Simulation summary

SnMn2NiO6 (R3), biaxially strained by -1.5% in the (0001) plane by MS2 (remark: doubtful: so small a gap may close between the k-points) -> theoretical energy band gap 0.0 eV
W2CO (P-6m2), at 15 GPa by PBE -> theoretical energy band gap 0.0 eV
Rb2N2O3S3 (Pm) by RPBE -> theoretical energy band gap 1.2 eV
BaCaMg4Bi4 (P2/m) by PBE+D3 -> theoretical energy band gap 0.4 eV
barium tin oxide (R-3) by HSE06@PBE -> theoretical energy band gap 4.3 eV; vs measured: BaSnO3 (cubic perovskite, Pm-3m): band gap 3.0 eV (indirect, approximate)
ZnMgTl2H6 (Fm-3m), +2.4% biaxial strain in (110), no Poisson relaxation by HSEsol (remark: doubtful: the step to a band edge, which was taken from another method's bands, may not hold here) -> theoretical energy band gap 1.5 eV
Re2Ta2SeTe7 (P3m1) by HSEsol -> theoretical energy band gap 0.0 eV
matlockite-type BaFBr by PBE+D3(BJ) -> theoretical energy band gap 5.2 eV; vs measured: band gap 8.3 eV (excitation spectrum threshold)